crystal & space group & functional & remark & ΔE$_{f}$ [eV atom⁻¹] & measured \\
\hline
NbTaZr$_{2}$N$_{4}$ & P$\bar{6}$m2 & MACE-MPA-0 (machine-learned potential) & - & -1.4 & - \\
ZrTiN2 & P-6m2 & r2SCAN & - & -1.8 & - \\
Cu$_{2}$Ru & I4/mmm & PET-OMat-S (machine-learned potential) & - & 0.2 & - \\
IrCu$_{3}$ & Pm$\bar{3}$m & PBEsol & - & 0.1 & - \\
Al$_{3}$CuPtCo & P4mm & PBEsol & - & -0.6 & - \\
InSc$_{2}$N$_{3}$ & I4/mmm & LDA & - & -1.7 & - \\
AlBaSi & P$\bar{6}$m2 & r2SCAN & - & -0.5 & - \\
Rh$_{2}$P & Fm$\bar{3}$m & PBEsol & - & -0.8 & - \\
PtIn2 & Fm-3m & PBE+SOC & - & -0.4 & - \\
Al$_{6}$ScLi & Fm$\bar{3}$m & MS2 & doubtful: it includes the strain energy of another functional's geometry & -0.3 & - \\
K2O6BrCl & R3m & PBEsol & - & -0.8 & - \\
CaCAs$_{2}$ & R$\bar{3}$m & LDA & - & 0.3 & - \\
TiSiC$_{2}$ & P3m1 & MACE-MPA-0 (machine-learned potential) & - & -0.1 & - \\
SrSi2 & R-3m & r2SCAN & - & -0.4 & SrSi2 (I41/amd): formation enthalpy -120.9 kJ/mol, or -0.4177 eV/atom (298 K, Knudsen effusion mass spectrometry and weight loss) \\
Mo$_{2}$W$_{3}$ & I4/mmm & SevenNet-0 (machine-learned potential) & - & 0.0 & - \\
Rh$_{3}$Ag & Pm$\bar{3}$m & PBEsol & - & 0.3 & - \\